* Ru4Ge3C [R3], +1.5% uniaxial strain along [0001]: PET-OMat-S (machine-learned potential) lowest optical phonon frequency at Γ (imaginary shown as negative) 121.3 cm-1
* cubic CoNiSi [F-43m, No. 216]: LDA enthalpy of formation -0.1 eV per atom
* trigonal InGaAlN3 [P3m1, No. 156], -1.5% biaxial strain in the (11-20) plane: PBE+D3(BJ) calculated smallest valence-to-conduction band gap at the same k-point 1.912 eV
* trigonal GeSi3 [P3m1, No. 156], +1.5% biaxial strain in the (0001) plane: GFN1-xTB (tight binding) lowest optical phonon frequency at Γ (imaginary shown as negative) 77.75 cm-1
* Ni [Fm-3m], spins alternating (111) planes: PBEsol (remark: doubtful) DOS near E_F (about ±0.4 eV) 2.079 states/eV per atom
* tetragonal ZnSbAsO [P4/nmm, No. 129]: LDA DOS near E_F (about ±0.2 eV) 0.122 states/eV per atom
* orthorhombic Hg3Sb [Pmmm, No. 47]: PBE calculated band-gap energy 0.0 eV
* layered perovskite Sr2MoO4 [I4/mmm], +6.75% shear strain between [001] and [100]: PBEsol average nearest-neighbor distance ⟨d_NN⟩ 2.120 Å, shortest Mo nearest-neighbour distance 1.939 Å, longest Mo bond length in the first coordination shell 2.098 Å
* Zr6AlSb [C2/m], -2% biaxial strain in the (001) plane: PBEsol DOS near E_F (about ±0.2 eV) 1.132 states/eV per atom, energy difference ΔE with respect to the unstrained lattice 5.229 meV/atom, average in-plane stress (σ_xx + σ_yy)/2 (tensile > 0) -1.876 GPa
* AgAuSn [I4/mmm], +1.5% uniaxial strain along [110]: r²SCAN DOS near E_F (about ±0.2 eV) 0.328 states/eV per atom
* CuAu-ordered InGaSb2 [P-4m2, No. 115]: PET-OMat-S (machine-learned potential) C44 28.13 GPa, Voigt-Reuss-Hill Poisson ratio ν_VRH 0.271, Vickers hardness (empirical model) 3.178 GPa, longitudinal sound velocity v_l (polycrystalline) 3.538 km/s, polycrystalline shear wave velocity 1.984 km/s, θ_D^el 204.4 K
* PbPS3, freestanding sheet: PBEsol E_vac − E_CBM 4.4 eV
* rhombohedral SnGe4SeTe4 [R3m, No. 160]: rev-vdW-DF2 enthalpy of formation -0.2 eV per atom
* cubic CrTe2 (chromium ditelluride) [Pa-3, No. 205], spins alternating (111) planes: PBEsol mass density 7.418 g/cm^3, average nearest-neighbor distance ⟨d_NN⟩ 2.667 Å
* tetragonal NaLaGe2O6 [I-42m, No. 121]: MACE-MPA-0 (machine-learned potential) (remark: without LO-TO splitting) ω_max(Γ) 724 cm-1
* TaGe2 [I4/mmm], +3% uniaxial strain along [100], other dimensions held: PBEsol DOS near E_F (about ±0.2 eV) 0.279 states/eV per atom, average Fermi velocity 7.830 10⁵ m/s, energy difference ΔE with respect to the unstrained lattice 11.16 meV/atom, uniaxial normal stress (compression negative) 7.329 GPa
* rhombohedral Ga3AlO6 [R3, No. 146], -3% biaxial strain in the (0001) plane: PBE calculated band-gap energy 3.4 eV [expt.: Al0.5Ga1.5O3 (alloy, monoclinic beta, C2/m): band gap 5.15 eV (film, XPS energy loss onset)]
* orthorhombic TiSnS4 [Imma, No. 74]: PBE volume per atom 22 Å3/atom
* trigonal In2GaP3 [P3m1, No. 156], +1% biaxial strain in the (0001) plane: PBE volume per atom 25 Å3/atom
* triclinic Si9Ge3N16 [P1, No. 1], -1.5% biaxial strain in the (100) plane: PBE static ε_r 9
* hcp osmium, +2% biaxial strain in the (11-20) plane: PBEsol lowest optical phonon frequency at Γ (imaginary shown as negative) 156.2 cm-1
* hexagonal Sc3Mn3Sn2 [P-6m2, No. 187]: AM05 calculated band-gap energy 0.0 eV
* cubic ZrSi2 (zirconium disilicide) [Fm-3m, No. 225]: PBE enthalpy of formation 0.2 eV per atom [expt.: ZrSi2 (C49, Cmcm): formation enthalpy -159 kJ/mol (298 K)]
* orthorhombic TaWNb [Amm2, No. 38]: PBEsol volume per atom 17 Å3/atom
* orthorhombic BaZrNi8Sn2 [Cmmm, No. 65], -0.75% uniaxial strain along [100]: PBE DOS near E_F (about ±0.4 eV) 0.944 states/eV per atom, energy difference ΔE with respect to the unstrained lattice 0.400 meV/atom, uniaxial normal stress (compression negative) -0.882 GPa
* AlGa3P4 [P-43m]: LDA lowest optical phonon frequency at Γ (imaginary shown as negative) 101.4 cm-1
* rhombohedral LiSbOSe [R3m, No. 160], on the lattice of LiSbOS: PBEsol average nearest-neighbor distance ⟨d_NN⟩ 2.415 Å, mean distance between the selenium site and the 6 closest atoms 2.682 Å
* orthorhombic Ge2Si [Imma, No. 74], +1.5% shear strain between [001] and [100]: PET-OMAD-S (machine-learned potential) energy difference ΔE with respect to the unstrained lattice 0.855 meV/atom, shear stress component 0.825 GPa
* rhombohedral NaLiNb2O6 [R3, No. 146]: PBEsol enthalpy of formation -2.7 eV per atom
* tetragonal LiTaO3 (lithium tantalate) [P4/mbm, No. 127]: MACE-MPA-0 (machine-learned potential) relative energy vs. the Pnma polymorph -20.33 meV/atom
* Si2GeN4 [P1], -0.5% uniaxial strain along [010]: PBEsol volume per atom 11 Å3/atom
* monoclinic MgSe2O5 (magnesium diselenite) [C2/c, No. 15], -2.4% uniaxial strain along [001]: PBEsol longest Mg bond length in the first coordination shell 2.130 Å, avg. transverse strain ε_T 0.493 %